DFT results

crystal & symmetry & case & method & remark & result & experiment \\
\hline
BaPd$_{2}$Cd intermetallic & Pmmn & - & DFT (PBEsol) & - & θ$_{D}$ from the mean sound velocity 177.4 K & - \\
Mg$_{2}$SrAs$_{2}$O$_{8}$ & R$\bar{3}$ & - & DFT (PBEsol) & - & formation energy from the elements -2.1 eV/atom & - \\
tungsten vanadium oxide (WV$_{3}$O$_{8}$) & Cmmm & - & DFT (r2SCAN) & - & volume 10 Å^3/atom & - \\
Li9NO3 & Pm-3m & - & HLE16 & - & Im(ñ) at 193 nm 0.390; mean long-wavelength refractive index 1.716; birefringence Δn (n$_{e}$ − n$_{o}$) 0.000 & - \\
Li$_{2}$Ba$_{2}$SbBi & P$\bar{6}$m2 & +3% shear, axes [0001] and [11$\bar{2}$0] & DFT (r2SCAN) & - & reciprocal of the direction-averaged inverse hole effective mass 0.243 m₀; strain energy per atom 2.457 meV per atom; shear stress 0.784 GPa & - \\
Pd$_{8}$Ag intermetallic & I4/mmm & +3.6% equibiaxial strain in (001) & DFT (PBEsol) & - & volume 15 Å^3/atom & - \\
InBi$_{2}$S$_{4}$I & C2/m & - & DFT (r2SCAN) & - & reciprocal of the direction-averaged inverse hole effective mass 0.782 m₀ & - \\
CaIr$_{2}$Sn$_{7}$ intermetallic & I4/mmm & - & DFT (PBEsol) & - & mean density of states in a window of roughly ±0.2 eV centred on E$_{F}$ 0.434 states/eV per atom; G$_{H}$ 27.02 GPa; Hill-averaged Young's modulus 73.12 GPa; elastic tensor component C$_{11}$ 127.5 GPa; elastic tensor component C$_{12}$ 75.71 GPa; elastic tensor component C$_{13}$ 58.88 GPa & - \\
Mg3Nb6O11 & P-3m1 & +1.5% biaxial strain in the (10-10) plane & LC-ωPBE & - & theoretical min. direct gap 6.710 eV & - \\
GeAs$_{4}$S$_{7}$ & P$\bar{3}$m1 & lattice fixed to that of GeSb$_{4}$S$_{7}$ & hybrid DFT (HSE06) & - & CBM effective mass 0.20 m₀ & - \\
LaCo$_{2}$Zn$_{2}$ intermetallic & I4/mmm & - & DFT (PBEsol) & - & volume 16 Å^3/atom & - \\
LiInGeSe4 & I-4 & - & WC & - & formation energy from the elements -0.6 eV/atom & - \\
IAtCl$_{2}$ & P$\bar{1}$ & under 1.5 GPa pressure & HSE06+D3 & - & a 5.350 Å; unit cell dimension b 5.654 Å; c-axis length 9.119 Å; mass density 5.141 g/cm^3; mean nearest-neighbour distance 2.553 Å; shortest bond length from I to its first coordination sphere 2.429 Å & - \\
chalcopyrite GaAgTe$_{2}$ & - & under uniaxial strain of +1% in the [110] direction, other dimensions fixed & hybrid DFT (HSE06) & - & theoretical min. direct gap 1.156 eV; reciprocal of the direction-averaged inverse hole effective mass 0.211 m₀; strain energy per atom 0.629 meV per atom; uniaxial tensile stress (negative in compression) 0.716 GPa & unstrained GaAgTe2 (chalcopyrite, I-42d): band gap 1.32 eV (300 K) \\
zinc nitride (ZnN$_{6}$) & C2 & +2.4% equibiaxial strain in (010), other strain components zero & DFT (r2SCAN) & - & theoretical min. direct gap 3.925 eV & - \\
L12 Sn$_{3}$U & - & - & rVV10 & not the ground state; doubtful & volume 26 Å^3/atom & volume 24.75 Å³/atom (diffraction) \\